Crystal & Space group & Case & measured & Theory & Average volume per atom [Å3/atom] \\
\hline
Zr4RuCu & Cmmm & -0.5% biaxial strain in the (100) plane & - & PBEsol & 19 \\
W2Ru5Ir & Amm2 & - & - & PBEsol & 14 \\
Ga3AlP3N & R3m & - & - & PBEsol & 18 \\
Co2NbSi2 & I4/mmm & - & - & HSE12s & 12 \\
post-perovskite MgGeO3 & Cmcm & -0.5% biaxial strain in the (100) plane & unstrained MgGeO3 (C2/c): volume = 10.88 Å³/atom (293 K, diffraction) & rigid-ion Morse (force field) & 9 \\
ZnHfN2 & I-42d & +2.4% biaxial strain in the (001) plane & - & r²SCAN & 14 \\
HgPbS2 & P-4m2 & - & - & PBEsol & 30 \\
Sc2In2AlN5 & R-3m & - & - & MACE-MPA-0 (machine-learned potential) & 11 \\
AlGe2Sb & I-42d & +1.6% biaxial strain in the (001) plane & - & optB86b-vdW & 28 \\
MgZn3Hg2S5Se & Cm & - & - & PBEsol & 22 \\
WTiC2 & Amm2 & - & - & PBEsol & 10 \\
Ba2HfS4 & I4/mmm & -0.75% biaxial strain in the (001) plane & - & PBEsol & 26 \\
Si3Ge4 & R-3m & - & - & PBEsol & 21 \\
cubic CdSe & F-43m & -3% uniaxial strain along [110] & unstrained CdSe (P63mc): volume = 28.05 Å³/atom (diffraction) & PBE0 & 29 \\
ZrCo2P2 & P-3m1 & - & - & WC & 14 \\
BaGaBO3F2 & P6_3/m & - & volume = 12.54 Å³/atom (diffraction) & r2SCAN+D4 & 12 \\
MoZnB4 & Immm & - & - & PBEsol & 9 \\
HfTe2 & P6_3mc & at 6 GPa & - & rev-vdW-DF2 & 27 \\
Ta4WC2N3 & P3m1 & - & - & vdW-DF & 11 \\
TaNb3CN & Imm2 & - & - & r2SCAN+SOC & 14 \\
Hg3ZnSeTe3 & Pmm2 & +1.6% biaxial strain in the (001) plane & - & PET-OMAD-S (machine-learned potential) & 32 \\
CsInO2 & R-3m & - & - & r²SCAN & 17 \\
CsRb2Na3As2 & R-3m & - & - & PBEsol+D3(BJ) & 34 \\
Ir3PtGa4 & P4/mmm & - & - & PBEsol & 14 \\